With B3LYP, we obtain for monoclinic ScIn7Ga24O48 (space group Cm) an atomic volume of 12 A^3/atom. Calculations on Ca8Pt6Al(PF6)F42 (space group R-3) (no spin) with r2SCAN0 yield an atomic volume of 14 A^3/atom. Calculations on tetragonal Nb4Sn3 (space group I4/mmm) with r2SCAN meta-GGA yield an atomic volume of 20 A^3/atom. Calculations on tetragonal PbMg7Hg4Zn4S16 (space group I-4) with r2SCANh yield an atomic volume of 23 A^3/atom. With r2SCAN+rVV10, we obtain for 2H-AuAlO2 an atomic volume of 11 A^3/atom. Calculations on orthorhombic K3In2Te4 (space group Pnnm) with r2SCANh yield an atomic volume of 39 A^3/atom. Calculations on cubic Cs2LiTbCl6 (space group Fm-3m) with r2SCAN+rVV10 yield an atomic volume of 28 A^3/atom. With r2SCAN meta-GGA, we obtain for trigonal Hf36O (space group P3m1) (NSP calculation) an atomic volume of 22 A^3/atom. With DFT (PBEsol), we obtain for tetragonal LaIr2B2C (space group I4/mmm) an atomic volume of 13 A^3/atom. With r2SCAN meta-GGA, we obtain for gadolinium aluminate perovskite (space group Pnma) an atomic volume of 10 A^3/atom. Experimentally, it has a volume of 10.38 Å³/atom (295 K, diffraction). Calculations on monoclinic Ca2Pd2Sn (space group C2/c) with r2SCAN meta-GGA yield an atomic volume of 23 A^3/atom. Calculations on monoclinic GdTa3O9 (space group C2/c) with r2SCAN+rVV10 yield an atomic volume of 20 A^3/atom.